DFT results

Task: estimate the GGA-PBEsol result for hexagonal niobium manganese germanide Nb2Mn3Ge in No. 194.
Answer: a 4.833 angstrom and unit-cell parameter c 7.898 angstrom

Q: What does r²SCAN give for a lanthanum-on-calcium substitution (LaCa) in monoclinic calcium yttrium zirconium arsenide CaY2ZrAs4 in No. 10 (substituted fraction x = 1/4)?
A: The a is 7.028 angstrom, the b-axis lattice constant is 4.067 angstrom, the unit-cell parameter c is 7.097 angstrom, the average bond length at the dopant site (6 nearest neighbors) is 2.943 angstrom and the volumetric strain based on volume per atom is 1.024 %.

Q: What does r²SCAN give for monoclinic Al4 As4 Ga1 P1 in No. 8?
A: The a is 20.71 angstrom, the b-axis lattice constant is 3.984 angstrom and the unit-cell parameter c is 5.631 angstrom.

Q: What does r²SCAN give for Li substituting for Zn in Rb2ZnGeSe4 in I-42m (1 in 4)?
A: The a is 8.259 angstrom, the unit-cell parameter c is 6.699 angstrom, the average bond length at the dopant site (4 nearest neighbors) is 2.651 angstrom and the volumetric strain based on volume per atom is 0.316 %.

Q: What does r²SCAN give for TaO2 in I41/a?
A: The a is 9.695 angstrom, the unit-cell parameter c is 5.951 angstrom, the calculated density is 10.11 g/cm3, the mean NN distance is 1.970 angstrom and the smallest interatomic separation is 1.948 angstrom.
In experiments on TaO2 (tetragonal, P42/mnm), the density is 10 g/cm³ (298 K).

Task: estimate the r²SCAN result for orthorhombic strontium palladium antimonide Sr3Pd4Sb4 in No. 71.
Answer: a 4.586 angstrom, b-axis lattice constant 4.641 angstrom and unit-cell parameter c 26.41 angstrom

Task: estimate the r2SCAN+rVV10 result for monoclinic zirconium trisulphide in No. 11.
Answer: a 5.146 angstrom, b-axis lattice constant 3.638 angstrom, unit-cell parameter c 9.015 angstrom and lattice parameter β (conventional cell) 97.37 deg
In the lab, ZrS3 (P21/m) shows a = 5.111, b = 3.618, c = 8.973 Å (powder XRD at room temperature, on the paper's own axes).

Q: What does r²SCAN give for a cadmium-on-molybdenum substitution (CdMo) in orthorhombic molybdenum diphosphide in No. 36 (substituted fraction x = 1/12)?
A: The a is 3.188 angstrom, the b-axis lattice constant is 11.28 angstrom, the unit-cell parameter c is 5.035 angstrom, the average bond length at the dopant site (7 nearest neighbors) is 2.663 angstrom and the volumetric strain based on volume per atom is 2.223 %.

Q: What does GGA-PBEsol give for a film, in (111) orientation, of TiRh3 intermetallic (film thickness ~13 Å)?
A: The a is 5.373 angstrom, the mean NN distance is 2.602 angstrom and the distance between the outermost atomic planes is 10.88 angstrom.

Task: estimate the r2SCAN+D3(BJ) result for trigonal Pt5 Se6 Te4 in No. 164.
Answer: a 3.865 angstrom and unit-cell parameter c 25.94 angstrom

Q: What does r2SCAN+D3(BJ) give for a chlorine-on-iodine substitution (ClI) (2-fold site) in rhombohedral platinum lead bismuth iodide PtPbBi6I12 in No. 148 (substituted fraction x = 1/24)?
A: The a is 15.97 angstrom, the unit-cell parameter c is 11.03 angstrom, the average bond length at the dopant site (2 nearest neighbors) is 2.771 angstrom and the volumetric strain based on volume per atom is -0.662 %.

Q: What does GGA-PBEsol give for monoclinic VCr4Mo2 intermetallic in No. 12?
A: The a is 7.182 angstrom, the b-axis lattice constant is 4.141 angstrom, the unit-cell parameter c is 6.405 angstrom, the calculated density is 8.476 g/cm3, the mean NN distance is 2.521 angstrom and the average distance from Mo to its 8 nearest neighbors is 2.547 angstrom.

Task: estimate the r²SCAN result for tetragonal Ti2NbPd intermetallic in No. 123.
Answer: a 3.188 angstrom and unit-cell parameter c 6.451 angstrom

Task: estimate the r²SCAN result for V substituting for Ta (site 1 of 3) in Ta6MoC7 in C2/m (1 in 18).
Answer: a 10.43 angstrom, b-axis lattice constant 3.132 angstrom, unit-cell parameter c 9.423 angstrom, average bond length at the dopant site (6 nearest neighbors) 2.198 angstrom and volumetric strain based on volume per atom -0.707 %

Task: estimate the r²SCAN result for trigonal tantalum tungsten nitride TaW2N3 in No. 156.
Answer: a 2.985 angstrom and unit-cell parameter c 18.84 angstrom

Q: What does r²SCAN give for a tantalum-on-vanadium substitution (Ta_V) (site 2 of 3) in monoclinic pentavanadium octasulfide in No. 12 (substituted fraction x = 1/10)?
A: The a is 11.30 angstrom, the b-axis lattice constant is 6.973 angstrom, the unit-cell parameter c is 8.073 angstrom and the average bond length at the dopant site (9 nearest neighbors) is 2.687 angstrom.